- GeSe, 2D form, both in-plane lattice constants changed by -3%: RPBE (remark: doubtful: it relaxed to a cell whose proportions differ from the given one's by over 8%; without LO-TO splitting) highest-frequency Γ mode without LO–TO splitting 225 cm⁻¹
- NbAsO₅ [P4/nmm, no. 129], uniaxial strain ε = +2% along [110]: MACE-MPA-0+D3(BJ) (machine-learned potential) atomic volume 13.6 Å^3/atom
- Y2TaNbO8 [C2], +1.5% uniaxial strain along [001], other dimensions held: MACE-MPA-0 (machine-learned potential) frequency of the lowest Γ-point optical mode (negative values denote imaginary frequencies) 102.8 cm⁻¹
- 4H-Si [P63/mmc], +2% biaxial strain in the (11-20) plane: rSCAN theoretical E_g (direct) 1.298 eV [lab value: unstrained Si (phase not stated): smallest direct gap = 3.45 eV (5 K, at Γ point)]
- Nb₂W₃ [Fmmm, no. 69]: DFT (PBEsol) maximum distance from W to its first-shell neighbors 3.212 Å
- In2PAs [F-43m]: r2SCAN meta-GGA theoretical E_g (direct) 0.545 eV
- marcasite-type FeSe₂, uniaxial strain ε = +1.5% along [001]: DFT (PBE) (remark: doubtful) E(ε) − E(0) 2.204 meV per atom, uniaxial stress (tension positive) 2.910 GPa
- Ge₆S₅Se [P2/m, no. 10]: rSCAN theoretical E_gap 0.00 eV
- Sn₅Ge₄Si [R3m, no. 160]: DFT (PBE) E_f 0.07 eV atom⁻¹
- SnGe₃Se₃Te [Pm, no. 6], +3.6% [100]/[010] shear strain: rev-vdW-DF2 (remark: doubtful: the gap is so narrow that the bands may be inverted) hole effective mass m_h* harmonically averaged over directions 0.271 mₑ
- Cs2PbZnBr6 [I4/m]: PBE+D3 electron effective mass m* 0.28 mₑ
- CeSb [Fm3̄m, no. 225]: TPSS (remark: doubtful: the cell isn't fully relaxed) density of states within about 0.2 eV of the Fermi energy 3.872 states/eV per atom, mean magnitude of the group velocity on the Fermi surface 0.581 10⁵ m/s, spin polarisation in the vicinity of the Fermi level 92.62 %, largest local spin magnetic moment μ_spin 0.782 Bohr magnetons [lab value: ordered moment = 2 μB (magnetically ordered phases, for Ce, quoted from earlier experiments)]
- VPt₂Se₄Te₂ [P3̄m1, no. 164], -2% isotropic strain within the (0001) plane: DFT (PBE) magnetic moment per atom 0.16 μB/atom
- Ruddlesden-Popper Sr2TiO4 [I4/mmm], -2% biaxial strain in the (110) plane: DFT (PBE) low-frequency dielectric constant 90.1 [lab value: unstrained Sr2TiO4 (tetragonal Ruddlesden-Popper n=1, I4/mmm): static permittivity = 39.41 (ceramic, Hakki-Coleman dielectric resonator)]
- Al3B5N8 [Pmm2]: rev-vdW-DF2 maximum distance from B to its first-shell neighbors 1.611 Å
- ZrTiO₄ [I4̄m2, no. 119], -0.8% isotropic strain within the (001) plane: PET-OMAD-S (machine-learned potential) atomic volume 12.7 Å^3/atom